Simulation summary

PBEsol gives KLaO2 [No. 166] a volume of 18 Å³/atom. Experimentally, it has a volume of 18.49 Å³/atom (diffraction).

PET-OMAD-S (machine-learned potential) predicts that half-Heusler LiInSn [No. 216] has a volume of 25 Å³/atom. As measured, it has a volume of 24.80 Å³/atom (diffraction).

PBEsol gives rock-salt zirconium mononitride an elastic constant C44 of 120.4 GPa, a Poisson's ratio (Hill average) of 0.255, a longitudinal speed of sound in a polycrystal of 8.060 km/s, a transverse speed of sound in a polycrystal of 4.620 km/s and an elastic Debye temperature of 671.0 K. Measurements on it find a C44 of 138 GPa (rock salt), a Poisson's ratio of 0.25 and a Debye temperature of 515 K (calorimetric, heat capacity).

PBEsol gives delta-HAlO2 [No. 31] (under biaxial strain of +1.5% in the (001) plane) a Poisson's ratio (Hill average) of 0.161, a longitudinal speed of sound in a polycrystal of 10.01 km/s, a transverse speed of sound in a polycrystal of 6.362 km/s and an elastic Debye temperature of 1082 K. As measured, unstrained HAlO2 (Pmn21) has a longitudinal speed of sound of 10.04 km/s (single crystal, 295 K, Brillouin scattering) and a transverse speed of sound of 6.41 km/s (single crystal, 295 K, Brillouin scattering).